formula; symmetry; case; theory; remark; result; expt.
Co4PdPt3; I4/mmm; -; HSEsol; doubtful: it relaxed to a cell whose proportions differ from the given one's by over 8%; calculated energy band gap 0.00 eV; -
SnNiCuAgTe4; I-4; -; r2SCAN; -; enthalpy of formation -0.12 eV atom⁻¹; -
BiIn2SbS6; Pmn21; +0.75% biaxial strain in the (100) plane; PBEsol+D3(BJ); -; calculated energy band gap 1.43 eV; -
ordered In0.5Al0.5Sb; R3m; -; DD-r2SCANH; -; calculated energy band gap 1.10 eV; -
SnNi; P63/mmc; on the lattice of IrSn; PBEsol; -; calculated energy band gap 0.00 eV; -
Bi2CaS4; Cmcm; -; r2SCAN; -; enthalpy of formation -0.98 eV atom⁻¹; -
P; R-3m; at 4 GPa; LDA; -; softest optical mode frequency at q = 0 (negative if unstable) 90.52 cm^-1; -
ZnMg5S2Te4; P3m1; -; M11; -; calculated lowest direct band-gap energy E_dir 6.904 eV; -
wurtzite GaN; -; -; Stillinger-Weber (force field); -; volume 11.5 Å³ per atom; volume = 11.52 Å³/atom (diffraction)
SnGe5; P3m1; at 1.5 GPa; HSE06; -; volume 24.4 Å³ per atom; -
B2 ZnSc; -; -; AM05; -; "electronic density of states near the Fermi level (within about 0.2 eV) 0.957 states/eV per atom; mean Fermi speed 3.376 10⁵ m/s"; -
AlGa3N3Sb; Cm; +2.4% biaxial strain in the (001) plane; HSE06; -; calculated energy band gap 0.33 eV; -
AuY2LiO2Te2; P-4m2; +2.4% uniaxial strain along [100]; r2SCAN; -; calculated lowest direct band-gap energy E_dir 1.573 eV; -
In2Zn2Ag2Te3Se3; P1; -; PET-OMAD-S (machine-learned potential); -; volume 28.4 Å³ per atom; -
AuAgCuNa3C6; Cm; -; PBEsol; doubtful; static εr 7.0; -
KGaSnS4; I-4; +1.5% biaxial strain in the (001) plane; r2SCAN; -; static εr 7.5; -